First-principles data

CsCoO$_{2}$ (cesium cobalt oxide) (C2/c) / r2SCAN+U / decomposition energy ΔE$_{d}$ (compound minus competing phases) 31 meV/atom
BaCo$_{4}$Se$_{4}$ (barium cobalt selenide) (I4/m) / r²SCAN / calculated band gap 0.0 eV
AcTaO4 (I41/a) / GGA-PBE / atomic volume 16 Å^3/atom
CdRbBrCl$_{2}$ (Cmmm) / r²SCAN / atomic volume 30 Å^3/atom
KAgF3 (Pnma) / GGA-PBE / D$_{calc}$ 4.00 g cm⁻³ / decomposition energy ΔE$_{d}$ (compound minus competing phases) -32 meV/atom / atomization energy per atom 3.23 eV atom⁻¹ / total density of states (TDOS) at E$_{F}$ 0.27 per eV per atom
ScCrO3 (Pnma) / HSE06 / calculated band gap 4.3 eV
CsLa2I5 (I4/mcm), compare: mixture / RPBE / E$_{g}$ (RPBE) 0.22 eV
BaCu$_{2}$SnSe$_{4}$ (barium copper tin selenide) (Ama2) / r2SCAN+rVV10 / calculated band gap 0.8 eV [measured: band gap = 1.72 eV (powder)]
Zr$_{5}$Ta$_{3}$C$_{7}$ (zirconium tantalum carbide) (Cm) / GGA-PBE / atomic volume 13 Å^3/atom
NbRuGe (Pnma) / r²SCAN / calculated band gap 0.0 eV
PCl4 (P1) / r2SCAN+D4 / atomic volume 29 Å^3/atom
Ti$_{2}$NSe (P6$_{3}$/mmc) / GGA-PBE / rigidity modulus 106 GPa / modulus of elasticity 261 GPa
RbBaFe$_{4}$P$_{4}$ (rubidium barium iron phosphide) (Cmmm) / r²SCAN / heat of formation -0.6 eV atom⁻¹
intermetallic ScPd$_{2}$Ga$_{7}$ (I4/mmm), non-spin-polarized / r²SCAN / D$_{calc}$ 7.22 g cm⁻³ / atomization energy per atom 3.71 eV atom⁻¹ / total density of states (TDOS) at E$_{F}$ 0.24 per eV per atom
Re$_{2}$O$_{6}$H (Amm2) / r²SCAN / heat of formation -1.6 eV atom⁻¹
skutterudite RhAs$_{3}$ / r²SCAN / magnetic moment 0.0 μB/atom
CsLiAu2Te2 (No. 66) / r²SCAN / heat of formation -0.7 eV atom⁻¹
intermetallic MnCo$_{4}$Cd (F$\bar{4}$3m) / r²SCAN / magnetic moment 1.8 μB/atom
CaPd$_{3}$Si$_{2}$ (calcium palladium silicide) (Imma) / r²SCAN / magnetic moment 0.0 μB/atom
MgFeInS$_{4}$ (magnesium iron indium sulfide) (P3m1) / r²SCAN / D$_{calc}$ 3.39 g cm⁻³ / decomposition energy ΔE$_{d}$ (compound minus competing phases) 63 meV/atom / atomization energy per atom 3.83 eV atom⁻¹
MnHfB$_{2}$O$_{6}$ (R$\bar{3}$) / PBE0 / E$_{g}$^PBE0 6.24 eV
Rb$_{2}$CuInCl$_{6}$ (rubidium copper indium chloride) (Fmm2) / r2SCAN+rVV10 / D$_{calc}$ 3.48 g cm⁻³ / decomposition energy ΔE$_{d}$ (compound minus competing phases) 51 meV/atom / atomization energy per atom 3.27 eV atom⁻¹
intermetallic Sc$_{2}$TcRu (Fm$\bar{3}$m) / GGA-PBEsol / heat of formation -0.2 eV atom⁻¹
ScIrB$_{2}$ (scandium iridium boride) (Pnma), temperature: 1600 / PET-MAD, by classical dynamics at 300 K / α$_{L}$(300 K) from MD with a universal MLIP 9.0 ppm/°C